1. InGa2P2Sb (space group Cm, monoclinic): RS-DDH computed widest gap near the Fermi level 1.018 eV, computed gap between filled and empty levels 1.018 eV
2. Sr2TeBr2 (space group P-3m1), neutral Br vacancy, 30-atom cell: r²SCAN+D3(BJ) computed widest gap near the Fermi level 2.361 eV, computed gap between filled and empty levels 0.836 eV
3. Fr2LaAgBr6 (space group Fm-3m, cubic), S atom occupying a Br lattice site (S_Br), 1/18 substitution: HSE (remark: doubtful: a hybrid seldom loses a moment, so this one has probably kept a false state from its start) computed widest gap near the Fermi level 4.010 eV, computed gap between filled and empty levels 0.000 eV, net spin moment of the cell 0.000 μB, largest spin moment on one atom 0.000 μB
4. VS2N3Br2 (space group P-1), neutral Xe interstitial, 32-atom cell: HSE06+D3(BJ) computed widest gap near the Fermi level 1.585 eV, computed gap between filled and empty levels 1.585 eV
5. Sn3O4 (space group P21/c, monoclinic), Ta atom occupying a Sn lattice site (Ta_Sn) (3-fold site), 1/12 substitution: HISS (remark: doubtful) computed widest gap near the Fermi level 1.591 eV; vs experimental value: Sn3O4 (P21/c): band gap = 2.46 eV (powder, nanostructure, UV-vis diffuse reflectance)
6. GaAl3As4 (space group P3m1): r²SCAN+rVV10 computed widest gap near the Fermi level 1.549 eV, computed gap between filled and empty levels 1.549 eV; vs experimental value: Ga0.25Al0.75As (alloy, F-43m): band gap = 2.0 eV (300 K, indirect, Schottky barrier photoresponse)
7. 2H-ScCuO2 (space group P63/mmc), Ir substituting for Cu, 1 in 8: HSE (remark: doubtful) computed widest gap near the Fermi level 1.530 eV; vs experimental value: undoped ScCuO2 (3-layer polytype, R-3m): optical gap = 3.88 eV (powder, UV-vis absorption spectra)
8. GaSF (space group Pnnm, orthorhombic), As atom occupying a S lattice site (As_S), 1/8 substitution: HSE06+D3 computed widest gap near the Fermi level 1.933 eV, computed gap between filled and empty levels 1.933 eV, net spin moment of the cell 1 μB, largest spin moment on one atom 0.413 μB